Simulation summary

| crystal | symmetry | system | functional | remark | result | expt. |
|---|---|---|---|---|---|---|
| AlB2N2P | P3m1 | - | PET-OMAD-S (machine-learned potential) | - | c44 130.7 GPa; Poisson's ratio νH in the Hill approximation 0.254; estimated Vickers hardness (empirical correlation) 18.43 GPa; polycrystalline longitudinal sound velocity 10.81 km s⁻¹; transverse wave speed cT in a polycrystalline solid 6.206 km s⁻¹; θD^el 972.6 K | - |
| AuFe3La2Si4 | P-4m2 | - | r²SCAN | not the ground state; doubtful | formation energy from the elements -0.52 eV atom⁻¹ | - |
| Ru2YSi2 | I4/mmm | at a pressure of 4 GPa | PET-OMat-S (machine-learned potential) | - | cell volume per atom 16.3 Å3/atom | - |
| MoWS4 | Pm | +1.5% equibiaxial strain in (001) | GFN1-xTB (tight binding) | doubtful | CBM effective mass 0.70 m₀ | - |
| Ru2TiWO8 | P2/m | - | GGA-PBE | doubtful: it includes the strain energy of another functional's geometry | formation energy from the elements -1.79 eV atom⁻¹ | - |
| Pb3CoS4 | Cmmm | - | r²SCAN | not the ground state; doubtful: it includes the strain energy of another functional's geometry | formation energy from the elements -0.46 eV atom⁻¹ | - |
| Al | Ia-3d | - | PET-OMat-S (machine-learned potential) | - | cell volume per atom 23.7 Å3/atom | Al (Fm-3m): volume = 16.41 Å³/atom (diffraction) |
| Ni8PtFe3 | Pmmm | - | MACE-MPA-0 (machine-learned potential) | without LO-TO splitting | highest phonon wavenumber at q = 0 (without LO–TO splitting) 264 1/cm | - |
| cubic LaAlO3 | Pm-3m | -2% biaxial strain in the (111) plane | HSE03 | - | calculated Eg^dir 4.678 eV | unstrained LaAlO3 (perovskite, R-3c): band gap = 5.6 eV |
| Zn3CdSTe3 | Pm | - | PET-OMat-S (machine-learned potential) | - | cell volume per atom 28.6 Å3/atom | - |
| W3Re2S5Se5 | Cm | - | PBE+D3(BJ) | - | density of states N(E) averaged over approximately EF ± 0.4 eV 0.233 states/eV per atom | - |
| ScGaAlN3 | Imm2 | +2% biaxial strain in the (001) plane, other dimensions held | rSCAN | - | calculated bandgap energy 2.18 eV | - |
| SnHf2SiO8 | I-4m2 | - | MACE-MPA-0 (machine-learned potential) | - | bulk modulus B 198 GPa | - |
| rhombohedral graphite (carbon) | R-3m | initial structure: R-3m, variant 2 | PW91 | doubtful: it includes the strain energy of another functional's geometry | ΔE relative to P63/mmc -0.33 meV per atom | - |
| Pd2Hf3Si3 | Cmcm | - | SevenNet-0 (machine-learned potential) | - | lowest optical-branch frequency at the BZ center (negative for an imaginary mode) 49.92 1/cm | - |
| Sn2NiPd | Pmn2_1 | - | GGA-PBEsol | - | density of states N(E) averaged over approximately EF ± 0.2 eV 0.277 states/eV per atom | - |
| ZnHgSSe | P3m1 | - | HSE06@PBE | - | calculated bandgap energy 1.27 eV | - |
| Ag2NiSn | Pmm2 | - | SevenNet-0 (machine-learned potential) | - | lowest optical-branch frequency at the BZ center (negative for an imaginary mode) 48.93 1/cm | - |
| InGa6Sb7 | R3m | - | PET-MAD-S 1.6 (machine-learned potential) | - | c44 23.60 GPa | - |
| ZnMg6O7 | R-3m | ε_biax = +2.4% in the (0001) plane, all other strains zero | rigid-ion Morse (force field) | - | ΔE vs. the undeformed cell 13.16 meV per atom; mean in-plane normal stress in the tension-positive convention 8.764 GPa | - |
| monoclinic tungsten(VI) oxide | P2_1/c | ε_biax = +2% in the (001) plane, all other strains zero | HSE06@PBE | - | calculated bandgap energy 2.87 eV | unstrained WO3 (P21/c): band gap = 2.6 eV (bulk) |
| iron(III) chloride | - | two-dimensional crystal | r²SCAN | not the ground state | calculated bandgap energy 1.37 eV | - |
| Rb2N2O3Se2S | Pm | - | GGA-PBEsol | - | minimum first-shell distance around N 1.243 angstrom; longest N bond length in the first coordination shell 1.250 angstrom | - |
| AuTlTe2 | I-4m2 | - | GGA-PBEsol | - | cell volume per atom 28.6 Å3/atom | - |